Simulation summary

Sr4Sn2TeSe5 (space group C2/m) (on the lattice of Ca4Sn2TeSe5) was studied in PBEsol, where its softest optical mode frequency at q = 0 (negative if unstable) equals 60.97 1/cm.
Within r2SCAN, Mg₂SrBa₃As₄ (space group Cm) is found to have a static relative permittivity of 15.5.
Within GAM, AlGaCu₂SeS₃ (space group P1) (remark: without LO-TO splitting) is found to have a maximum zone-center phonon frequency (no LO-TO splitting) of 395 1/cm.
Within PET-MAD-S 1.6 (machine-learned potential), HgCa₂F₆ (space group Immm) (-2.4% equibiaxial strain in (001)) is found to have an energy relative to the unstrained structure of 7.227 meV/atom and a mean biaxial stress (tension positive) of -3.601 GPa.
LaRbSSe (space group R3m) was studied in PBEsol, where its softest optical mode frequency at q = 0 (negative if unstable) equals 67.48 1/cm, its mean phonon thermal conductivity κph at a temperature of 300 K equals 2.567 W/m-K, its 300 K lattice thermal conductivity (LTC) transverse to the c axis equals 3.106 W/m-K, its c-axis phonon thermal conductivity κph at T = 300 K equals 1.488 W/m-K, its Tr(κL)/3 at 300 K with zero isotopic mass variance equals 2.595 W/m-K and its relative permittivity εr (electronic contribution, averaged over directions) equals 5.114.
Within PBEsol, In2Ga2AsP3 (space group R3m) (at 2 GPa) is found to have an atomic volume of 22.9 Å³/atom.
Within HSE06, Ga₇P₂As₄Sb (space group R3m) is found to have a computed Eg (direct) of 0.502 eV and a directionally averaged hole effective mass (harmonic mean) of 0.203 m0.
Within MS1, Cr₂TaN (space group Cmmm) is found to have an atomic volume of 11.5 Å³/atom.
Within r2SCAN, rhombohedral Al₄C₃ is found to have an atomic volume of 11.4 Å³/atom. When it is measured, the volume is 11.42 Å³/atom (diffraction).
Within r2SCAN, TiNbCr4 (space group F-43m) is found to have a heat of formation of 0.09 eV atom⁻¹.
Al₂InB₂As₅ (space group Imm2) was studied in HSE06, where its unit-cell parameter a equals 3.766 angstrom, its unit-cell parameter b equals 19.54 angstrom, its c-axis lattice parameter equals 5.333 angstrom, its density ρ equals 4.781 g/cm³, its nearest-neighbor distance averaged over all atoms equals 2.235 angstrom and its average distance from B to its 4 nearest neighbors equals 2.162 angstrom.
Within r2SCAN, ScCaSe₂ (space group R-3m) (in the CaYSe₂ lattice) is found to have a basal-plane resistivity due to electron-phonon scattering at 300 K of 40.54 μΩ cm, a phonon contribution to the c-axis resistivity at 300 K of 59.57 μΩ cm, an electron-phonon mass enhancement parameter λ of 0.381 and an electron MFP at 300 K of 4.236 nm.
NiTiSi (space group C2/m) was studied in HSE03, where its atomic volume equals 13.1 Å³/atom. As measured, NiTiSi (Pnma) has a volume of 13.19 Å³/atom (diffraction).
Within mTASK, Sc2HfN3 (space group P-3m1) is found to have an average DOS within approximately ±0.2 eV of the Fermi level of 0.156 states/eV per atom.
VW2NbC4 (space group Cmmm) was studied in r2SCAN, where its atomic volume equals 10.2 Å³/atom.
Mo₂WSSe₅ (space group Cm) was studied in rVV10, where its bulk modulus B equals 51 GPa.
Al₂Se₂Te (space group I4₁md) (-3% [100] uniaxial strain) was studied in HSE06, where its computed Eg (direct) equals 3.295 eV.
Within MS2, Co4PtAl5 (space group P4/mmm) (+1.12% shear strain between [110] and [001]) is found to have an average DOS within approximately ±0.2 eV of the Fermi level of 0.253 states/eV per atom.
Ti₃Si₄C₇ (space group R3m) (+2% equibiaxial strain in (10-10)) was studied in HSE06, where its computed Eg (direct) equals 1.941 eV, its energy relative to the unstrained structure equals 12.28 meV/atom and its mean biaxial stress (tension positive) equals 8.415 GPa.
Within GLLB-SC, K₃OBr (space group Pm-3m) is found to have a computed Eg of 4.39 eV.
Within r2SCAN, Zn₄CdS₄Se (space group I-4m2) is found to have a conduction-band effective mass of 0.17 m0.
Within LDA, IrCo2Al2Ga (space group I4/mmm) (remark: doubtful: it includes the strain energy of another functional's geometry) is found to have a heat of formation of -0.63 eV atom⁻¹.
Ni₄MgSb (space group F-43m) was studied in PBEsol, where its heat of formation equals -0.14 eV atom⁻¹.
Within PET-MAD-S 1.6 (machine-learned potential), AlGa₇ (space group P-6m2) (remark: without LO-TO splitting) is found to have a maximum zone-center phonon frequency (no LO-TO splitting) of 192 1/cm.
W₄La₂SiGe₃C₂ (space group I4mm) was studied in HSE06, where its heat of formation equals -0.37 eV atom⁻¹.
alpha-As (-2% [11-20] uniaxial strain) was studied in LDA (VWN), where its computed Eg equals 0.00 eV. As measured, unstrained As (amorphous) has a band gap of 1.18 eV (300 K).
Bi₂HgZnAs₂ (space group Pm) was studied in HSE06, where its average DOS within approximately ±0.2 eV of the Fermi level equals 0.314 states/eV per atom.
Within HSE06, antiperovskite InLa₃O (+2.25% [110] uniaxial strain) is found to have a softest optical mode frequency at q = 0 (negative if unstable) of 79.21 1/cm.
Within WC, FeNi2S4 (space group C2/m) is found to have a magnetic moment of 0.31 μB per atom.
NiZr₃N (space group Cmcm) was studied in HSE06, where its atomic volume equals 16.0 Å³/atom.
BiSbIn2O6 (space group Pmn21) (+2% uniaxial strain along [001], other dimensions held) was studied in r2SCAN, where its energy relative to the unstrained structure equals 3.266 meV/atom and its stress along the uniaxial loading direction (positive for tension) equals 3.768 GPa.
Within r2SCAN, orthorhombic CaGeO₃ perovskite (-0.75% equibiaxial strain in (100)) is found to have a static relative permittivity of 17.1. In the lab, CaGeO3 (perovskite, Pnma) shows a static permittivity of 25 (approximate, decompressed high-pressure phase, infrared reflectivity).